DFT results

Crystal; Symmetry; Case; Theory; Remark; Result; observed
tetragonal intermetallic ScFeAl5; P4/mmm, #123; neutral aluminum vacancy (11-fold site), 28-atom cell; DFT (LDA); doubtful: the average over energy may be far from the value at the Fermi level itself, and can even change the other way; D(E) averaged from about 0.4 eV below to about 0.4 eV above E_F 0.492 states/eV per atom; -
cubic ordered Li2Te0.75S0.25; Pm-3m, #221; -; PET-OMat-S (machine-learned potential); -; average volume per atom 21.0 Å³ per atom; -
MnCo4Al5; P4/mmm; (110) surface, 4.0 Å film; PBEsol+SOC; -; surface energy 2.41 J/m2; -
monoclinic lanthanum cobalt silicide (La2CoSi2); C2/m, #12; -; PET-OMat-S (machine-learned potential); -; average volume per atom 22.2 Å³ per atom; -
hexagonal intermetallic Hf5CuPb3; P63/mcm, #193; antimony substitutional on lead, 1 in 12; DFT-PBEsol; -; substitution energy -1.21 eV; -
Cd5S3Te2; Imm2; -; LMBJ; -; electron effective mass 0.20 m_e; -
In4Se3S; Pmm2; neutral Li interstitial, 32-atom cell, from the pure elements; HSE06+D3(BJ); doubtful: it includes the strain energy of another functional's geometry; ΔE_f -0.55 eV; -
ordered PtS1.5Se0.5; -; tellurium substitutional on sulfur (site 1 of 3) in a sheet, 8.33% Te; DFT-HSE06; doubtful; IP 6.39 eV; -
orthorhombic gallium aluminum nitride (Ga5Al2N7); Imm2, #44; -; PET-OMat-S (machine-learned potential); -; E_form -0.78 eV per atom; -
orthorhombic magnesium indium bromide (MgInBr3); Pnma, #62; -; DFT-r2SCAN; -; average volume per atom 29.5 Å³ per atom; volume = 28.69 Å³/atom (diffraction)
tetragonal intermetallic Hf5CoZn4; P4/mmm, #123; -; DFT-PBEsol; -; compression modulus 136 GPa; -
tetragonal barium aluminum sulfide (BaAl2S4); I422, #97; (100) face, 3.8 Å film; MACE-MPA-0 (machine-learned potential); -; surface energy 0.29 J/m2; -